{"compound": "GeSb₂Se₄", "space_group": "No. 160", "method": "rVV10", "remark": "without LO-TO splitting", "highest Γ-point phonon frequency [cm^-1]": 199}
{"compound": "magnesium germanium nitride", "space_group": "No. 156", "system": "+6.75% [11̄00]/[0001] shear strain", "method": "PET-MAD-S 1.6+D3(BJ) (machine-learned potential)", "remark": "without LO-TO splitting", "highest Γ-point phonon frequency [cm^-1]": 858}
{"compound": "Al3Mn", "space_group": "Pm-3m", "method": "SevenNet-0 (machine-learned potential)", "remark": "without LO-TO splitting", "highest Γ-point phonon frequency [cm^-1]": 333}
{"compound": "GaAlNP", "space_group": "No. 160", "method": "DFT-PBE", "remark": "without LO-TO splitting", "highest Γ-point phonon frequency [cm^-1]": 653}
{"compound": "indium monoselenide", "system": "2D sheet, biaxial in-plane strain ε = +0.5%", "method": "CHGNet 0.3.0 (machine-learned potential)", "remark": "without LO-TO splitting", "highest Γ-point phonon frequency [cm^-1]": 165}
{"compound": "ordered Mg₀.₂₅Zn₀.₇₅O", "space_group": "No. 156", "system": "-2% (0001) biaxial strain", "method": "DFT-PBEsol", "remark": "without LO-TO splitting", "highest Γ-point phonon frequency [cm^-1]": 609}
{"compound": "Al₃As₂Sb", "space_group": "No. 156", "method": "DFT-PBE", "remark": "without LO-TO splitting", "highest Γ-point phonon frequency [cm^-1]": 358}
{"compound": "ordered Ge₀.₈Sn₀.₂", "space_group": "No. 119", "method": "GFN1-xTB (tight binding)", "remark": "without LO-TO splitting", "highest Γ-point phonon frequency [cm^-1]": 238}
{"compound": "antifluorite K2Se", "space_group": "Fm-3m", "system": "on the lattice of K2S", "method": "PET-MAD-S 1.6+D3(BJ) (machine-learned potential)", "remark": "without LO-TO splitting", "highest Γ-point phonon frequency [cm^-1]": 160}
{"compound": "3C-silicon carbide", "system": "+0.5% (001) biaxial strain", "lab value": "unstrained SiC (3C (zinc blende), F-43m): highest zone-centre phonon 797.5 cm⁻¹ (292 K, FTIR reflectance)", "method": "DFT-PBEsol", "remark": "without LO-TO splitting", "highest Γ-point phonon frequency [cm^-1]": 781}
{"compound": "ordered In₀.₂Ga₀.₈Sb", "space_group": "No. 82", "method": "DFT-PBEsol", "remark": "without LO-TO splitting", "highest Γ-point phonon frequency [cm^-1]": 215}
{"compound": "sodium indium bromide (NaInBr₄)", "space_group": "No. 156", "system": "-1% [112̄0] uniaxial strain", "method": "PBE+D3(BJ)", "remark": "without LO-TO splitting", "highest Γ-point phonon frequency [cm^-1]": 181}